According to r²SCAN, the Li-Pd-Cu compound Li₂PdCu (P6̄m2) has an energy of formation of -0.17 eV/atom. Experiment gives MnSb2O4 (P42/mbc) a band gap of 2.65 eV (optical band gap). According to HSE, MnSb2O4 (P42/mbc) has a calculated least direct gap of 2.63 eV. At the r²SCAN level, Rh2Si (Fm-3m) shows a net moment of 0.00 μB/atom. According to r²SCAN, Ti₃Sr₂Ba₂GeO₁₂ (Pn3̄m) has a net moment of 0.00 μB/atom. According to r²SCAN, Zn₆Ge₃Se₅S₇ (Cm) has a calculated Kane energy of the transition across the least direct gap of 2.66 eV. According to r²SCAN, zirconium phosphide (ZrP) (R3m) has a phonon-limited resistivity at 300 K along the best direction in r2SCAN of 30.60 μΩ cm, a ratio of the highest to the lowest resistivity by direction in r2SCAN of 2.55, a phonon-limited resistivity at 77 K by Ziman's formula in r2SCAN of 4.35 μΩ cm, a rise of the phonon-limited resistivity with temperature at 300 K in r2SCAN of 0.39 % per K, a Drude lifetime of the electrons at 300 K in r2SCAN of 32.8 fs and a plasma energy in r2SCAN of 1.97 eV. According to r²SCAN, lutetium silver selenide (LuAgSe₂) (P3̄m1) (temperature: 300, carriers: holes, doping: 19) has a share of polar phonons in the pure crystal's scattering of holes at 300 K of 95 %, a rate at which polar phonons scatter holes in the pure crystal at 300 K of 80.9 per ps, a holes' deformation potential of 2.5 eV and an electronic permittivity, as AMSET was given it of 8.6. According to PET-MAD, harmonic, on a structure that the potential relaxed and DFT didn't, ScZnAl (Imma) has a lowest optical phonon at Γ (negative if imaginary) by a learned potential of 125 cm⁻¹, a highest phonon at Γ without the LO shift by a learned potential of 409 cm⁻¹, a lowest phonon among the waves that double the cell (negative if imaginary) by a learned potential of 100 cm⁻¹, a most imaginary phonon (negative, or 0 if there is none) by a learned potential of 0 cm⁻¹, a top of the phonon spectrum by a learned potential of 409 cm⁻¹ and a mean phonon frequency by a learned potential of 198 cm⁻¹.